Simulation summary

Ba2CaAl3Ge3 in P63/mmc; DFT-r2SCAN; net magnetic moment: 0.00 μB per atom
HgBrF in Pnma; HSEsol; net magnetic moment: 0.00 μB per atom
KTlO in C2/m; DFT-PBE; theoretical band gap: 1.17 eV
CsB2F7 in P-1; r2SCAN0; theoretical least direct gap: 11.57 eV; density: 2.78 g/cm³; energy above competing phases: -9 meV/atom
RbAlMoI7 in Cmc21; r2SCAN+rVV10; volume: 39.5 Å³ per atom
Pb2AlBr7 in P31m; r2SCAN+rVV10; theoretical least direct gap: 3.04 eV
CsTaO3 in R3m; DD-r2SCANH with spin-orbit coupling; excess of the least direct gap over the band gap by DD-r2SCANH: 0.18 eV
SrZr(BO3)2 in R-3; DFT-PBE; density: 3.92 g/cm³; energy above competing phases: -8 meV/atom; cohesive energy: 6.84 eV/atom
Cs2PtAs2 in P21/c; DFT-r2SCAN; formation energy: -0.51 eV per atom
GdRu in Pm-3m; DFT-r2SCAN; largest atomic moment: 7.10 μB; magnetisation: 2.08 T; size of the spin polarisation at Fermi level: 7 %; lead of parallel spins over the best other order: 12.2 meV per magnetic atom
Pd2CoGa in I4/mmm, double counting: fixed, kelvin: 600; PBEsol+DMFT at 600 K with a fixed double counting; magnetic ions' share of the states at the poorer edge of the gap by DMFT, taken as 0 if there is no gap or a wide band sets it: 0.0 %; mean lasting moment of the Co atoms by DMFT: 1.8 μB
Sr8Fe2As2Se7 in C2/m; r2SCAN+rVV10; largest atomic moment: 3.13 μB; magnetisation: 0.00 T; size of the spin polarisation at Fermi level: 0.0 %; lead of parallel spins over the best other order: -180 meV per magnetic atom
TaOsIr in Pnma; DFT-PBE; density: 20.07 g/cm³; energy above competing phases: 7 meV/atom; cohesive energy: 8.38 eV/atom; states at Fermi level: 0.71 per eV per atom
B-type yttrium sesquioxide; DFT-HSE06; theoretical least direct gap: 5.83 eV [measured: Y2O3 (bixbyite, Ia-3): band gap = 5.5 eV]
Li6GdAg3 in C2/m; DFT-r2SCAN; density: 4.60 g/cm³; energy above competing phases: 31 meV/atom; cohesive energy: 2.32 eV/atom; states at Fermi level: 0.40 per eV per atom
Ni2MnAl in I4/mmm; DFT-r2SCAN; largest atomic moment: 3.62 μB; magnetisation: 1.17 T; size of the spin polarisation at Fermi level: 21 %; lead of parallel spins over the best other order: 53 meV per magnetic atom
inverse spinel manganese cobaltite in Imma; r2SCAN+U; volume: 10.1 Å³ per atom
tungsten trichloride (WCl3) in R-3; r2SCAN+U+rVV10; net magnetic moment: 0.00 μB per atom
Ca3Ni4Ga4 in I-43m; DFT-PBE; volume: 18.5 Å³ per atom
elpasolite caesium lithium yttrium chloride; DFT-PBE; density: 3.19 g/cm³; energy above competing phases: 0 meV/atom; cohesive energy: 3.76 eV/atom [measured: density = 3.31 g/cm³]
CsLiZn2Br6 in P1; DD-RSH-CAM with spin-orbit coupling; theoretical excess of the least direct gap over the band gap by DD-RSH-CAM: 0.00 eV
ThSeS in Pnma; DFT-HSE06; theoretical band gap: 1.16 eV
cubic double perovskite PMW; DFT-r2SCAN; density: 9.42 g/cm³; energy above competing phases: 16 meV/atom; cohesive energy: 5.32 eV/atom [measured: Pb2MgWO6 (C2221): density = 9190 kg/m³, or 9.19 g/cm³]
UPt2GaGe in Cmme; DFT-r2SCAN; volume: 18.8 Å³ per atom
MnV4N5 in Cmcm; DFT-r2SCAN; density: 6.33 g/cm³; energy above competing phases: 52 meV/atom; cohesive energy: 5.74 eV/atom; states at Fermi level: 0.13 per eV per atom
AgIO3 in Pnma; DFT-r2SCAN; formation energy: -0.29 eV per atom [measured: AgIO3 (Pca21): formation enthalpy = -171.1 kJ/mol (298 K)]
ErVO4 in I41/amd; G0W0 from r2SCAN (remark: 4f levels left out); least direct gap by G0W0 from r2SCAN: 5.20 eV; excess of the least direct gap over the band gap by G0W0 from r2SCAN: 0.00 eV
TiCl3 in Pm-3m; rev-vdW-DF2; formation energy: -1.61 eV per atom [measured: TiCl3 (trigonal): formation enthalpy = -721.7 kJ/mol (298 K)]
normal spinel dimagnesium titanate in Fd-3m, gap: G0W0; the Bethe-Salpeter equation (on r2SCAN's bands, from G0W0's gap); theoretical photon energy of the first bright exciton (counted from G0W0's gap): 5.61 eV
Rb2Pt6Hg in P-3m1; DFT-r2SCAN; volume: 20.7 Å³ per atom
cubic perovskite calcium manganese oxide; r2SCAN+rVV10; formation energy: -2.65 eV per atom [measured: CaMnO3 (Pnma): formation enthalpy = -1238 kJ/mol, or -2.566 eV/atom (powder)]
UAuSi in P-6m2; DFT-PBE; volume: 20.7 Å³ per atom [measured: volume = 20.18 Å³/atom (diffraction)]